Calculated properties

## fcc ruthenium metal
GGA-PBEsol results
cell volume per atom: 13.4 Å3/atom
measured: Ru (P63/mmc): volume = 13.55 Å³/atom (diffraction)

## Mg₅Hg₃ [P6₃/mcm], neutral mercury-site vacancy, 32-atom supercell, Hg-rich conditions
r2SCAN meta-GGA results
defect formation energy: 1.16 eV

## Ru₄Co₂Cu₂Al₇ [Cm]
GGA-PBEsol results
a: 14.50 Å
lattice parameter b: 3.017 Å
c-axis lattice parameter: 9.099 Å
∠(a, c) of the conventional cell: 102.0 deg

## GaAlAs₂(010) slab [Cm], film thickness 4.0 Å
r2SCAN meta-GGA results
surface energy: 0.60 J/m^2

## lead chromate [Cmmm]
vdW-DF-cx results
net magnetization: 0.33 μB/atom

## lanthanum hexaboride(110) slab [Pm3̄m], film thickness 11.7 Å
GGA-PBEsol results
E_vac − E_F: 5.02 eV
measured: work function = 2.65 eV (single crystal, (110) face, 300 K, field-emission retarding potential)

## Ta₂TiC₃(001) slab [Immm], film thickness 18.8 Å
GGA-PBE results
average nearest-neighbor distance ⟨d_NN⟩: 2.181 Å
film thickness t from the outermost nuclear positions: 17.25 Å
minimum interatomic distance: 2.089 Å

## zinc-blende GaSb [F-43m], (110) surface, 4.3 Å film
GGA-PBE results
remark: doubtful: it includes the strain energy of another functional's geometry
surface energy: 0.38 J/m^2